DFT results

cubic InP in F-43m, +2% isotropic strain within the (001) plane by DFT (LDA) → volume per atom 25 Å³/atom; vs experimental value: unstrained InP (F-43m): volume 25.03 Å³/atom (diffraction)
Sn2PNCl2, 2D sheet by PBEsol+D3(BJ) (remark: doubtful) → electron affinity (EA) 5.1 eV
WMoS2Te2 in P3m1, +4.5% biaxial strain in the (0001) plane, other dimensions held by PBE+D3(BJ) → strain energy per atom 52.28 meV per atom, mean in-plane normal stress in the tension-positive convention 8.335 GPa
Cr6Ru4Ni2B in Fd-3m by DFT-PBE → unit-cell parameter a 10.85 Å
TiO2-II in Pbcn, -1.2% isotropic strain within the (010) plane by PET-OMat-S (machine-learned potential) → volume per atom 10 Å³/atom; vs experimental value: unstrained TiO2 (P42/mnm): volume 10.41 Å³/atom (diffraction)
Hf4Co7Ge6 in Im-3m by DFT-PBEsol → density of states within about 0.4 eV of the Fermi energy 0.442 states/eV per atom
Ag4Sn in Ccce by DFT-PBEsol → volume per atom 20 Å³/atom
Al2TeSe, sheet by DFT-PBEsol (remark: doubtful) → electron affinity (EA) 3.7 eV
AlB3P4 in Amm2 by rVV10 → volume per atom 19 Å³/atom
InSbTe3, 2D sheet, biaxially strained in plane by +1.5% by DFT-PBE → mean distance to the closest neighbouring atom 2.994 Å, distance between the outermost atomic planes 7.139 Å, distance from tellurium to the closest atom in its first coordination shell 2.950 Å, longest Te–X distance (X = first-shell neighbor) 3.263 Å
CuAu-ordered CuInTe2 by MS2 → calculated E_g^dir 0.226 eV; vs experimental value: CuInTe2 (I-42d): band gap 0.95 eV
orthorhombic FeB4, at 2.5 gigapascals by DFT-PBEsol → volume per atom 7 Å³/atom; vs experimental value: FeB4 (Pnnm) at ambient pressure: volume 7.28 Å³/atom (diffraction)
gamma-Li3AsO4 by DFT-PBE → volume per atom 11 Å³/atom
Sc4InN5 in R-3m, -1.5% biaxial strain in the (0001) plane by DFT-PBEsol → unit-cell parameter a 3.150 Å, unit-cell parameter c 39.14 Å, D_calc 5.401 g/cm^3, mean distance to the closest neighbouring atom 2.228 Å, distance from nitrogen to the closest atom in its first coordination shell 2.207 Å, longest N–X distance (X = first-shell neighbor) 2.286 Å
B27 TiSi, +1.6% isotropic strain within the (010) plane by PET-MAD-S 1.6 (machine-learned potential) → volume per atom 15 Å³/atom
Mo3Mn3Pt2 in P-6m2, uniaxial strain ∥ [1-100]: +2.4% by DFT-PBEsol → volume per atom 14 Å³/atom